1. orthorhombic zinc molybdate (Cmcm, no. 63): DFT (r2SCAN) (remark: doubtful) conduction-band effective mass 3.68 mₑ
2. tetragonal YRh2B2C (I4/mmm, no. 139): HSE12 density of states within about 0.2 eV of the Fermi energy 0.200 states/eV per atom
3. CdSn5O6, sheet, -0.8% biaxial strain in its plane: r2SCAN+rVV10 (remark: doubtful) E_vac − E_CBM 3.37 eV
4. CaCoSb2 (P4/nmm): SevenNet-0 (machine-learned potential) (remark: without LO-TO splitting) maximum zone-center phonon frequency (no LO-TO splitting) 173 cm^-1
5. cubic La3Au3Bi4 (I-43d, no. 220), at 2 GPa: hybrid DFT (HSE06) calculated lowest direct bandgap 0.837 eV
6. triclinic CoRh3Sb4P4 (P1, no. 1): MACE-MPA-0 (machine-learned potential) lowest optical-branch frequency at the BZ center (negative for an imaginary mode) 77.10 cm^-1
7. BNH2 (P43212), at 1 GPa: PET-MAD-S 1.6+D3(BJ) (machine-learned potential) (remark: without LO-TO splitting) maximum zone-center phonon frequency (no LO-TO splitting) 3567 cm^-1; vs experiment: BNH2 (P43212) at ambient pressure: highest zone-centre phonon 3442 cm⁻¹ (105 K, ATR infrared spectroscopy)
8. tetragonal Hf4CuAg3Ge8 (I-42m, no. 121): PET-OMat-S (machine-learned potential) cell volume per atom 17.7 Å³/atom
9. rhombohedral Hf2Co3Fe (R-3m, no. 166): DFT-PBEsol net spin moment 0.51 Bohr magnetons per atom
10. La3In2Ga (P-3m1): MACE-MPA-0 (machine-learned potential) lowest optical-branch frequency at the BZ center (negative for an imaginary mode) 52.54 cm^-1
11. rhombohedral C3H12AlN (R3m, no. 160), +3.6% biaxial strain in the (11-20) plane: HSE06+D3 cell volume per atom 9.7 Å³/atom
12. hcp cobalt (P63/mmc, no. 194): DFT (r2SCAN) bulk elastic modulus 220 GPa; vs experiment: bulk modulus 183 GPa
13. trigonal Ru5RhPt2 (P3m1, no. 156): optB88-vdW density of states within about 0.2 eV of the Fermi energy 1.045 states/eV per atom
14. CrGaB2O6 (R-3), spins 120° spiral: hybrid DFT (HSE06) net spin moment 0.00 Bohr magnetons per atom
15. Ta3B2 (P4/mbm): DFT (r2SCAN) cell volume per atom 12.6 Å³/atom
16. rhombohedral Pd3InSnBi (R3, no. 146): PET-OMAD-S (machine-learned potential) lowest optical-branch frequency at the BZ center (negative for an imaginary mode) 47.07 cm^-1